{"compound": "PdTl2F6", "space_group": "Fm-3m, #225", "method": "r²SCAN", "volume per atom [Å³ per atom]": 17.3}
{"compound": "Ti6Nb2VZn3", "space_group": "Cmmm", "system": "+2.4% biaxial strain in the (001) plane", "method": "SOGGA11", "volume per atom [Å³ per atom]": 17.3}
{"compound": "YCuP2", "space_group": "I-4m2, #119", "experiment": "YCuP2 (Cmme): volume = 17.13 Å³/atom (diffraction)", "method": "DFT-LDA", "volume per atom [Å³ per atom]": 16.6}
{"compound": "In4GaAs5", "space_group": "Imm2", "method": "SOGGA11", "volume per atom [Å³ per atom]": 27.7}
{"compound": "Nb2Ru2CN", "space_group": "Pm", "method": "HSE", "volume per atom [Å³ per atom]": 12.3}
{"compound": "VTa4TiC6", "space_group": "P-3m1", "method": "GGA-PBEsol", "volume per atom [Å³ per atom]": 10.4}
{"compound": "Zn3Ga3Sb2AsS3", "space_group": "Cm", "method": "GGA-PBEsol", "volume per atom [Å³ per atom]": 23.0}
{"compound": "LiZn2GaS4", "space_group": "I-42m, #121", "method": "SevenNet-0 (machine-learned potential)", "volume per atom [Å³ per atom]": 20.2}
{"compound": "sodium thioarsenate (Na3AsS4)", "space_group": "Pmn2_1, #31", "method": "r²SCAN", "volume per atom [Å³ per atom]": 27.0}
{"compound": "Ga3BP4", "space_group": "R3m, #160", "system": "-1% [0001] uniaxial strain", "method": "GGA-PBEsol", "volume per atom [Å³ per atom]": 17.8}
{"compound": "α-NSe", "system": "at a pressure of 0.5 GPa", "method": "rev-vdW-DF2", "volume per atom [Å³ per atom]": 18.0}
{"compound": "Pb3CdSn2S6", "space_group": "Amm2", "method": "HSE", "volume per atom [Å³ per atom]": 25.3}
{"compound": "LaLu3Se4F4", "space_group": "Imm2, #44", "method": "GGA-PBEsol", "volume per atom [Å³ per atom]": 21.7}
{"compound": "B7NP6", "space_group": "I-4m2, #119", "method": "HSE", "volume per atom [Å³ per atom]": 10.7}
{"compound": "Ca3Cd2Al", "space_group": "P4/mmm, #123", "method": "r²SCAN", "volume per atom [Å³ per atom]": 27.0}
{"compound": "MgS2", "space_group": "Pa-3", "system": "+2% biaxial strain in the (001) plane", "method": "GGA-PBEsol", "volume per atom [Å³ per atom]": 19.1}